Computed values

RbHg2F5 (space group Immm), neutral mercury monovacancy, supercell size: 32 atoms / r²SCAN+D3(BJ)-ATM / calculated widest DOS gap near the Fermi level E_F: 2.021 eV / calculated energy gap between occupied and unoccupied states: 0.000 eV
BaSeS (space group Cmcm), neutral barium monovacancy, supercell size: 30 atoms / HSE06+D3(BJ) (remark: doubtful: the run may have ended in a false, metastable or unconverged electronic or spin state) / calculated widest DOS gap near the Fermi level E_F: 1.649 eV / calculated energy gap between occupied and unoccupied states: 0.000 eV
ScBiSb2Se6, neutral Sb vacancy (6-fold site) in a sheet, 20-atom cell / mTASK / calculated widest DOS gap near the Fermi level E_F: 1.530 eV / calculated energy gap between occupied and unoccupied states: 0.000 eV
Ga4BNP4 (space group R3m), lead dopant on a gallium site (site 4 of 4), on 1 of 12 sublattice sites / PBE0 / calculated widest DOS gap near the Fermi level E_F: 1.207 eV / calculated energy gap between occupied and unoccupied states: 0.824 eV / net magnetic moment of the simulation cell (spin only): 1 Bohr magnetons / highest spin magnetic moment among all atomic sites: 0.136 Bohr magnetons
GeSi11 (space group C222), gallium dopant on a germanium site, on 1 of 4 sublattice sites / GGA-PBEsol / calculated widest DOS gap near the Fermi level E_F: 0.385 eV / calculated energy gap between occupied and unoccupied states: 0.000 eV
K2PbZrTe4 (space group P2/m), neutral lead-on-tellurium antisite defect (next to 3 K, 1 Pb and 2 Zr), supercell size: 32 atoms / LDA / calculated widest DOS gap near the Fermi level E_F: 0.294 eV / calculated energy gap between occupied and unoccupied states: 0.294 eV
CdAlSbSe (space group R3m) / DD-RSH-CAM / calculated widest DOS gap near the Fermi level E_F: 1.379 eV / calculated energy gap between occupied and unoccupied states: 1.379 eV
Ca2NH (space group R-3m), neutral H vacancy, 28-atom cell / r²SCAN / calculated widest DOS gap near the Fermi level E_F: 1.062 eV / calculated energy gap between occupied and unoccupied states: 1.062 eV
LiLaPtSn (space group F-43m), palladium dopant on a platinum site, on 1 of 8 sublattice sites / CAM-B3LYP / calculated widest DOS gap near the Fermi level E_F: 2.718 eV / calculated energy gap between occupied and unoccupied states: 2.718 eV
ilmenite-type zinc metagermanate, rhodium dopant on a germanium site, on 1 of 8 sublattice sites / HSE06 / calculated widest DOS gap near the Fermi level E_F: 2.024 eV / calculated energy gap between occupied and unoccupied states: 1.757 eV / net magnetic moment of the simulation cell (spin only): 1 Bohr magnetons / highest spin magnetic moment among all atomic sites: 0.720 Bohr magnetons
scandium orthoniobate (space group Pnc2), germanium dopant on a niobium site, on 1 of 8 sublattice sites / vdW-DF-cx / calculated widest DOS gap near the Fermi level E_F: 3.313 eV / calculated energy gap between occupied and unoccupied states: 0.000 eV; vs observed: undoped ScNbO4 (monoclinic wolframite-type, P2/c): band gap = 4.8 eV (powder, UV-vis diffuse reflectance)
baddeleyite-type TaNO, gallium dopant on a tantalum site, on 1 of 8 sublattice sites / r²SCAN+rVV10 / calculated widest DOS gap near the Fermi level E_F: 1.079 eV / calculated energy gap between occupied and unoccupied states: 0.207 eV; vs observed: undoped TaNO (P21/c): band gap = 2.4 eV
antiferrodistortive strontium titanium oxide, cadmium dopant on a titanium site, on 1 of 8 sublattice sites / GGA-PBEsol (remark: doubtful: the cell isn't fully relaxed) / calculated widest DOS gap near the Fermi level E_F: 1.706 eV / calculated energy gap between occupied and unoccupied states: 0.000 eV; vs observed: undoped SrTiO3 (perovskite, I4/mcm): band gap = 3.22 eV (single crystal, 8 K, photoluminescence)
In2GaAlAs4 (space group P3m1), magnesium dopant on an indium site (site 1 of 2), on 1 of 8 sublattice sites / HSE06 / calculated widest DOS gap near the Fermi level E_F: 0.716 eV / calculated energy gap between occupied and unoccupied states: 0.000 eV
Cd3Hg2ZnS6 (space group P3m1), neutral cadmium monovacancy (site 2 of 3), supercell size: 48 atoms / AM05 / calculated widest DOS gap near the Fermi level E_F: 0.542 eV / calculated energy gap between occupied and unoccupied states: 0.000 eV
NaSrCuF6 (space group P312) / HSE06 / calculated widest DOS gap near the Fermi level E_F: 4.626 eV / calculated energy gap between occupied and unoccupied states: 4.109 eV / highest spin magnetic moment among all atomic sites: 1.229 Bohr magnetons
In2GeSiO7 (space group Cm), Pb substituting for In, 1 in 6 / HSE06 / calculated widest DOS gap near the Fermi level E_F: 1.899 eV / calculated energy gap between occupied and unoccupied states: 0.926 eV / net magnetic moment of the simulation cell (spin only): 1 Bohr magnetons / highest spin magnetic moment among all atomic sites: 0.215 Bohr magnetons
distrontium stannate (space group Cmce), sodium dopant on a strontium site, on 1 of 8 sublattice sites / HISS / calculated widest DOS gap near the Fermi level E_F: 3.589 eV / calculated energy gap between occupied and unoccupied states: 1.677 eV / net magnetic moment of the simulation cell (spin only): 1 Bohr magnetons / highest spin magnetic moment among all atomic sites: 0.818 Bohr magnetons; vs observed: undoped Sr2SnO4 (Cmce): optical gap = 4.6 eV (roughly, at an unstated temperature, by optical absorption)
LuBi3O6 (space group R-3), selenium dopant on an oxygen site (4-fold site), on 1 of 24 sublattice sites / r²SCAN+D4 / calculated widest DOS gap near the Fermi level E_F: 2.333 eV / calculated energy gap between occupied and unoccupied states: 2.333 eV
zinc aluminum telluride (space group P-42m), gallium dopant on an aluminum site, on 1 of 8 sublattice sites / HSE06 / calculated widest DOS gap near the Fermi level E_F: 2.022 eV / calculated energy gap between occupied and unoccupied states: 2.022 eV
24R-carborundum, tungsten dopant on a silicon site (site 4 of 8), W doping level: 4.17% / HISS / calculated widest DOS gap near the Fermi level E_F: 1.036 eV / calculated energy gap between occupied and unoccupied states: 1.010 eV / net magnetic moment of the simulation cell (spin only): 2 Bohr magnetons / highest spin magnetic moment among all atomic sites: 1.005 Bohr magnetons; vs observed: undoped SiC (24-layer polytype, R3m): band gap = 2.73 eV (optical)
BaCuSi2P3 (space group P21/m), strontium dopant on a barium site, on 1 of 6 sublattice sites / TASK / calculated widest DOS gap near the Fermi level E_F: 1.034 eV / calculated energy gap between occupied and unoccupied states: 1.034 eV
Sr4SSe3 (space group P2/c) / r²SCAN+D4 / calculated widest DOS gap near the Fermi level E_F: 2.702 eV / calculated energy gap between occupied and unoccupied states: 2.702 eV
MgMnTeO6 (space group P312), neutral manganese interstitial, supercell size: 27 atoms / HSE06 (remark: not the ground state) / calculated widest DOS gap near the Fermi level E_F: 1.620 eV / calculated energy gap between occupied and unoccupied states: 0.000 eV / net magnetic moment of the simulation cell (spin only): 10 Bohr magnetons / highest spin magnetic moment among all atomic sites: 2.982 Bohr magnetons